| Compound | Symmetry | System | Theory | Remark | Result | expt. |
|---|---|---|---|---|---|---|
| CdSSn | P3m1 | under biaxial strain of +2.4% in the (0001) plane, other dimensions fixed | LDA | - | density of states within about 0.2 eV of the Fermi energy 0.315 states/eV per atom; mean magnitude of the group velocity on the Fermi surface 6.584 10⁵ m/s | - |
| TlCuO2 | P63/mmc | -1.5% biaxial strain in the (0001) plane | r2SCAN | - | calculated band-gap energy 0.00 eV | - |
| As2BIn3P2 | Cmm2 | - | r²SCAN0 | - | calculated direct gap Eg,dir 2.000 eV | - |
| rubidium oxide (Rb2O) | I4_1/amd | - | AM05 | - | formation enthalpy -0.84 eV per atom | Rb2O (Fm-3m): formation enthalpy = -339 kJ/mol (298 K) |
| MoSiV2 | Ama2 | - | TASK | - | density of states within about 0.2 eV of the Fermi energy 0.667 states/eV per atom | - |
| HfMoNb | I4mm | - | PET-OMAD-S (machine-learned potential) | doubtful: the cell is unstable against strain in DFT | K0 139 GPa | - |
| GaO6Y3 | Cmc2_1 | +2.4% [100] uniaxial strain | DD-r²SCANH | - | calculated band-gap energy 6.29 eV | unstrained GaO6Y3 (Cmc21): band gap = 5.49 eV (powder, UV-visible absorption) |
| ordered Mg0.4Hg0.4Zn0.2Te | I-4m2 | - | HSE06 | - | calculated direct gap Eg,dir 1.365 eV | - |
| CdSe4Te2Zn5 | P31m | -1.6% biaxial strain parallel to (0001) | LDA | - | electron band mass 0.08 mₑ | - |
| Au7Ru | Fm-3m | - | rSCAN | - | calculated band-gap energy 0.00 eV | - |
| ordered La4PTe2Se0.5S0.5 | C2/m | - | PBEsol | - | K0 70 GPa | - |
| Br2GeSeSr4 | P2/m | in the Sr4GeSeI2 lattice | r2SCAN | - | lowest photon energy hν with α ≥ 10 μm⁻¹ 1.671 eV; reflectance R at λ = 589 nm 24.11 %; refractive index n (λ = 589 nm) 2.607; extinction coefficient at 589 nm 0.856; refractive index n (λ = 193 nm) 1.789; extinction coefficient at 193 nm 0.976 | - |